First-principles data

mBEEF predicts that MgAlB4 in P6/mmm has a volume of 8.8 A^3/atom.
rev-vdW-DF2 gives Zn2Sc2O5 in P-3m1 a volume of 11.5 A^3/atom.
DFT-PBEsol gives Ca2NiI in P21/m a volume of 27.0 A^3/atom.
MACE-MPA-0 (machine-learned potential) gives HfTi3C2N2 in Pmmm a volume of 10.5 A^3/atom.
MACE-MPA-0 (machine-learned potential) predicts that Pd3S in Cmcm (+1% (010) biaxial strain) has a volume of 16.2 A^3/atom.
DFT (r2SCAN) gives β-Y2NCl3 in C2/m a volume of 22.9 A^3/atom. In the lab, Y2NCl3 (C2/m) shows a volume of 21.86 Å³/atom (diffraction).
hybrid DFT (HSE06) predicts that Zn5MgSe2Te4 in P3m1 (under uniaxial strain of +2.25% in the [1-100] direction) has a volume of 28.0 A^3/atom.
DFT (r2SCAN) gives FePt2Co in Pmmm a volume of 13.7 A^3/atom.
DFT-PBEsol predicts that Fe5VS8 in Pm (under an applied pressure of 10 GPa) has a volume of 13.4 A^3/atom.
PET-OMat-S (machine-learned potential) predicts that Pt2MnZr in Pmmm (+0.5% (001) biaxial strain) (remark: not the ground state) has a volume of 16.1 A^3/atom.
DFT-PBEsol predicts that GaRuMg2 in P63/mmc has a volume of 17.3 A^3/atom.
MACE-MPA-0 (machine-learned potential) gives ZnPd2Li in Fm-3m a volume of 14.0 A^3/atom.
rigid-ion Morse (force field) gives lithium metasilicate in Cmc21 (under uniaxial strain of +1.2% in the [010] direction) a volume of 10.1 A^3/atom. As measured, unstrained Li2SiO3 (Cmc21) has a volume of 9.83 Å³/atom (298 K, diffraction).
HISS+SOC gives OsTa4 in I4/m a volume of 17.1 A^3/atom.
PET-OMat-S (machine-learned potential) predicts that BiLaS in P4/nmm (-2.4% (001) biaxial strain) has a volume of 27.1 A^3/atom.
r2SCAN-L gives PdAl2 in Fm-3m a volume of 17.2 A^3/atom.
rVV10 predicts that Sn2TiHfSe8 in P-1 has a volume of 26.2 A^3/atom.
DFT-PBEsol gives MgSc2HfO6 in R3 a volume of 11.5 A^3/atom.
DFT-PBEsol gives Rb2CoF4 in I4/mmm (spins alternating (001) planes) a volume of 16.4 A^3/atom.
HSEsol predicts that Al6Rh2PtCo2Ru in Pmm2 has a volume of 12.4 A^3/atom.
SevenNet-l3i5 (machine-learned potential) predicts that SbTaO4 in Cmc21 (remark: doubtful) has a volume of 14.2 A^3/atom. When SbTaO4 (Pnna) is measured, the volume is 13.37 Å³/atom (diffraction).
PBE0 predicts that Bi4Cu2Mg2Ba3 in P-3m1 has a volume of 32.3 A^3/atom.
PET-OMat-S (machine-learned potential) gives ordered AlP0.8Sb0.2 in R3m (under uniaxial strain of +1.5% in the [0001] direction) a volume of 22.6 A^3/atom.
SevenNet-0 (machine-learned potential) gives Sn3Ag4Ba2P in P-4m2 a volume of 26.5 A^3/atom.